DFT results

HSE gives Li4Ca3Si2N6 [C2/m] a computed Eg of 3.79 eV.
vdW-DF3-opt2 predicts that Al2S3 [P31c] has a net magnetization of 0.00 Bohr magnetons per atom.
r²SCAN predicts that Ba2CeO4 [I4/mmm] has a heat of formation of -3.22 eV/atom.
GGA-PBEsol predicts that AlO(OH) [C2/m] has a cell volume per atom of 7.6 Å3/atom. In experiments on AlO(OH) (Pnma), the volume is 7.38 Å³/atom (diffraction).
r²SCAN gives a (11-1) slab of alpha-Fe6Ga5 a surface formation energy of 1.71 J/m^2.
r²SCAN gives OsAs2Se [P1] (temperature: 300, doping: 20) a complexity factor (n-type, 10²⁰ carriers/cm³, 300 K) of 0.8, a ratio of the maximum n-type power factor along the best axis to the worst-axis power factor at the same carrier concentration and 300 K of 3.4, a p-type Fermi surface complexity factor Nv*K* at 10²⁰ cm⁻³ and 300 K of 1.3 and a p-type PF_best/PF_worst at room temperature and the optimal doping for the best axis of 1.6.
r²SCAN gives Tb4Ga13 [Im-3m] (elements: metals) a formation energy E_f of the most favorable swap defect between two different elements of 2.70 eV.
r²SCAN gives Ir5Si3 [Pbam] a shear modulus of 100 GPa and a Young's modulus of 265 GPa.